According to r²SCAN+rVV10, Zn3MgTe4 (I-42m) has a calculated band gap of 2.00 eV. Measurements on Zn3MgTe4 (alloy, F-43m) find a band gap of 2.4 eV (UV-vis-NIR transmittance).